With DFT-PBEsol, we obtain for MgSnN2 (No. 156) a mass per unit volume of 5.032 g/cc, an average distance from each atom to its closest neighbor of 2.051 angstrom, a cell parameter a of 3.426 angstrom, a cell length c of 5.553 angstrom and an average first-shell bond length around the Sn site of 1.999 angstrom.
With DFT-PBEsol, we obtain for Hg2Be3S2Se3 (No. 160) a mass per unit volume of 6.045 g/cc, an average distance from each atom to its closest neighbor of 2.261 angstrom, a cell parameter a of 3.782 angstrom, a cell length c of 48.52 angstrom and an average distance from the Be site to its 4 nearest neighbors of 2.253 angstrom.
With DFT-PBE, we obtain for ZrAl (Pm-3m) a mass per unit volume of 5.061 g/cc, an average distance from each atom to its closest neighbor of 2.931 angstrom, a cell parameter a of 3.385 angstrom and an average distance from the Al site to its 8 nearest neighbors of 2.931 angstrom. In experiments on ZrAl (Cmcm), the density is 5.02 g/cm³ (X-ray density, Guinier X-ray diffraction).
With DFT-PBEsol, we obtain for KSbHf2O6 (No. 121) a mass per unit volume of 7.803 g/cc, an average distance from each atom to its closest neighbor of 2.162 angstrom, a cell parameter a of 5.621 angstrom, a cell length c of 8.269 angstrom and an average distance from the K site to its 8 nearest neighbors of 2.772 angstrom.
With DFT-PBEsol, we obtain for GaInP2 (No. 156) a mass per unit volume of 4.503 g/cc, an average distance from each atom to its closest neighbor of 2.407 angstrom, a cell parameter a of 3.989 angstrom, a cell length c of 6.597 angstrom and an average distance from the P site to its 4 nearest neighbors of 2.455 angstrom.
Calculations on BaNbMnSb2 (No. 119) with DFT-PBEsol yield a mass per unit volume of 6.880 g/cc, an average distance from each atom to its closest neighbor of 2.880 angstrom, a cell parameter a of 4.180 angstrom, a cell length c of 14.61 angstrom and an average distance from the Sb site to its 4 nearest neighbors of 2.720 angstrom.
With DFT-PBEsol, we obtain for K2PdC2 (P-3m1) a mass per unit volume of 2.953 g/cc, an average distance from each atom to its closest neighbor of 2.098 angstrom, a cell parameter a of 5.092 angstrom, a cell length c of 5.226 angstrom and an average distance from the K site to its 12 nearest neighbors of 3.360 angstrom. Experiment gives K2PdC2 (P-3m1) a = 5.076 Å (4 K, neutron powder diffraction).
Calculations on BaSrZrSnO6 (No. 216) with DFT-PBE yield a mass per unit volume of 6.104 g/cc, an average distance from each atom to its closest neighbor of 2.251 angstrom, a cell parameter a of 8.328 angstrom and an average distance from the Sr site to its 12 nearest neighbors of 2.945 angstrom.